PBEsol gives ordered Zr0.5Ti0.5Se2 (P-4m2) (P = 2 GPa) a cell volume per atom of 21.5 Å³ per atom. When Zr0.5Ti0.5Se2 (P2/m) at ambient pressure is measured, the volume is 23.13 Å³/atom (diffraction).

CHGNet 0.3.0 (machine-learned potential) gives ordered Zr0.5Ti0.5O2 (P2_1/m) (P = 3 GPa) (remark: doubtful: the cell's symmetry or starting geometry may have kept it from a lower structure) a cell volume per atom of 11.0 Å³ per atom.

HSE06 predicts that AlFeO3 (R32) (remark: not the ground state) has a highest spin magnetic moment among all atomic sites of 4.000 μ_B.

optB88-vdW predicts that CNbTa (P3m1) has an electronic DOS in a window of about ±0.2 eV centered on the Fermi energy of 0.307 states/eV per atom and a Fermi velocity averaged over the Fermi surface of 3.380 10⁵ m/s.

vdW-DF-cx predicts that Al2BiRuS6 (R3) (P = 5 GPa) has a cell volume per atom of 18.3 Å³ per atom.

PET-OMAD-S (machine-learned potential) gives AlGa3In4N8 (Pm) ((001) biaxial strain, ε = -2%) a cell volume per atom of 12.9 Å³ per atom.

PBE predicts that Mn3Te4Zn (P-3m1) has a density of 6.659 g/cm³, a mean nearest-neighbor separation of 2.841 Å, a cell parameter a of 4.213 Å and a mean bond length between the Zn site and its 8 nearest neighbours of 2.946 Å.

PET-OMAD-S (machine-learned potential) gives MgAl2CGe (P3m1) a cell volume per atom of 15.3 Å³ per atom.

PET-OMat-S (machine-learned potential) gives B2FeNi (I-4m2) (under biaxial strain of +3.6% in the (100) plane, other dimensions fixed) a strain energy of 35.10 meV atom⁻¹ and a mean in-plane stress (negative in compression) of 17.80 GPa.

PBE gives ordered Si0.5Sn0.5 (P6_3mc) ((0001) biaxial strain, ε = -0.5%) a cell parameter a of 4.255 Å, a c-axis length of 7.054 Å, a density of 4.409 g/cm³, a mean nearest-neighbor separation of 2.614 Å, a minimum first-shell distance around Si of 2.614 Å and a maximum distance from Si to its first-shell neighbors of 2.634 Å.

rev-vdW-DF2 gives S5Se3VW3 (P3m1) ((0001) biaxial strain, ε = +2%) an electronic DOS in a window of about ±0.4 eV centered on the Fermi energy of 0.190 states/eV per atom, a spin polarisation in the vicinity of the Fermi level of -19.09 %, a highest spin magnetic moment among all atomic sites of 0.737 μ_B, a strain energy of 11.09 meV atom⁻¹ and a mean in-plane stress (negative in compression) of 4.668 GPa.

LAK gives BiPRu4 (P4mm) an enthalpy of formation of 0.20 eV/atom.